{"formula": "rhombohedral Sb₂S₃", "sg": "R-3m, rhombohedral", "xc": "PBE+D3", "remark": "without LO-TO splitting", "highest optical phonon frequency at Γ [cm-1]": 286}
{"formula": "hexagonal ScTlS₂", "sg": "P6₃/mmc, hexagonal", "case": "shear strain of +5.4% between the [0001] and [1-100] directions", "xc": "optB88-vdW", "hole conductivity effective mass (directional harmonic mean) [m₀]": 0.341, "strain energy Es [meV per atom]": 5.670, "τ [GPa]": 1.397}
{"formula": "GeTe", "case": "isolated sheet", "xc": "GGA-PBEsol", "E_vac − E_CBM [eV]": 3.46}
{"formula": "tetragonal ordered W₀.₇₅Mo₀.₂₅O₃", "sg": "P4, tetragonal", "case": "(001) in-plane biaxial strain of +1.5%", "xc": "GGA-PBE", "remark": "doubtful", "c-axis lattice parameter [Å]": 8.041, "out-of-plane strain normal to (001) [%]": -0.997}
{"formula": "KScHf2O6", "sg": "P4/mmm", "xc": "SevenNet-0 (machine-learned potential)", "lowest ω_opt(Γ) (< 0 if imaginary) [cm-1]": -264.4}
{"formula": "AuCu3-type ScIn3", "sg": "Pm-3m", "experiment": "volume 22.18 Å³/atom (diffraction)", "xc": "GGA-PBEsol", "V/N [Å3/atom]": 22.0}
{"formula": "hexagonal AuCu₃Sn₄", "sg": "P-6m2, hexagonal", "xc": "PET-OMAD-S (machine-learned potential)", "elastic constant C44 [GPa]": 42.73, "Poisson's ratio (Hill)": 0.327, "aggregate compressional wave velocity VP [km/s]": 3.724, "speed of sound (shear waves, polycrystal) [km/s]": 1.888, "elastic Debye temperature θD [K]": 235.1}
{"formula": "Ta3NbAs3P", "sg": "C2", "case": "+2.4% biaxial strain in the (001) plane", "xc": "DFT-LDA", "calculated band gap [eV]": 0.00}